DFT results

Compound	Space group	System	Functional	Remark	Result	experiment
CoCrPt6	P4mm	(001) in-plane biaxial strain of +2%, no out-of-plane cell relaxation	DFT (r2SCAN)	-	magnetic moment 0.0 μB per atom	-
KO8Se2V	C2/m	same cell size and shape as KVS2O8	hybrid DFT (HSE06)	-	magnetic moment 0.2 μB per atom	-
CdHg3Zn3Se7	R3m	-	PET-MAD-S 1.6 (machine-learned potential)	-	mean atomic volume 26 Å³ per atom	-
HfCu4Zn	F-43m	-	hybrid DFT (HSE06)	doubtful: it includes the strain energy of another functional's geometry	ΔHf -0.1 eV atom⁻¹	-
Rb2K2Ag2AsP	P1	P1 order with 67% unlike pairs	Hartree-Fock	doubtful: it includes the strain energy of another functional's geometry	total-energy difference E − E(ordered Pm) 0.080 meV per atom	-
B2 ZnZr	-	same cell size and shape as CuZr	DFT (PBEsol)	-	calculated E_gap 0.0 eV	-
RbPbAs	P63mc	-	PET-MAD-S 1.6+D3(BJ) (machine-learned potential)	-	mean atomic volume 34 Å³ per atom	-
Cu2Se3SnTeZn	Cm	-	DFT (r2SCAN)	-	electronic DOS in a window of about ±0.2 eV centered on the Fermi energy 0.049 states/eV per atom	-
O3RbSn2Tl	R-3m	-	rSCAN	doubtful: it includes the strain energy of another functional's geometry	ΔHf -1.3 eV atom⁻¹	-
Ti3MoCo2Si2Ge	Pm	-	HSE12	-	electronic DOS in a window of about ±0.4 eV centered on the Fermi energy 0.300 states/eV per atom	-
BGaN2	P-6m2	-	HSE06+D3	doubtful	hole effective mass mh* harmonically averaged over directions 0.525 m_e	-
CdIrNiGa	F-43m	-	vdW-DF-C09	without LO-TO splitting	top zone-centre optical mode 209 cm⁻¹	-
tetragonal SrSnO3	I4/mcm	-1.2% uniaxial strain along [110]	DFT (r2SCAN)	-	mean atomic volume 13 Å³ per atom	unstrained SrSnO3 (Pnma): volume = 13.07 Å³/atom (diffraction)
ClCs3F5Rh	Cm	-	hybrid DFT (HSE06)	doubtful	conduction-band effective mass 3.16 m_e	-
Cr2S3Se	P3m1	-	r²SCAN+D3(BJ)	doubtful: the gap is so narrow that the bands may be inverted	conduction-band effective mass 1.23 m_e	-
B2BaO4	R3c	-2% uniaxial strain parallel to [0001]	DFT (PBEsol)	-	ΔE vs. the undeformed cell 0.802 meV per atom; longitudinal stress in uniaxial tension (+) or compression (−) -0.976 GPa	-
Al2PSb	I-42d	2 GPa	DFT (r2SCAN)	-	median optical transition energy 4.564 eV	-
Bi2S4Sb	Imma	-	DFT (r2SCAN)	-	maximum first-shell bond length around bismuth 2.894 angstrom	-
Cl2F3GeI	Cmce	0.5 GPa	rVV10	-	hole effective mass mh* harmonically averaged over directions 1.240 m_e	-
AgCuHgHfS4	I-4	-	PET-OMAD-S (machine-learned potential)	-	bulk modulus 69 GPa	-
MnZn	P4/mmm	-	DFT (PBEsol)	-	C12 52.36 GPa; C13 108.5 GPa; C33 151.5 GPa; C44 115.5 GPa; largest atomic spin magnetic moment 2.833 μB; isotropic Poisson ratio (VRH) 0.279	Mn0.50Zn0.50 (alloy, β1, CsCl type, Pm-3m): ordered moment = 3.4 μB (for Mn, canted, total Mn moment, neutron diffraction)
AlLa3Mg2O8	Amm2	-	DFT (PBEsol)	-	ΔHf -2.9 eV atom⁻¹	-
Al6FeZn2	P-62m	ε_biax = +1% in the (0001) plane	DFT (r2SCAN)	-	strain component in the direction normal to (0001) -0.666 %	-
C2Pb2Ta3Ti	P3m1	-	r²SCAN+SOC	-	ΔHf -0.4 eV atom⁻¹	-